Simulation summary

Within PET-OMAD-S (machine-learned potential), ordered CaSe0.5Te0.5 (11-20) [R-3m] (d_slab = 6.5 Å) is found to have a surface formation energy of 0.76 J/m2.
delta-HfN was studied in PBEsol, where its atomic volume equals 11.4 Å^3/atom. Measurements on HfN (Fm-3m) find a volume of 11.53 Å³/atom (diffraction).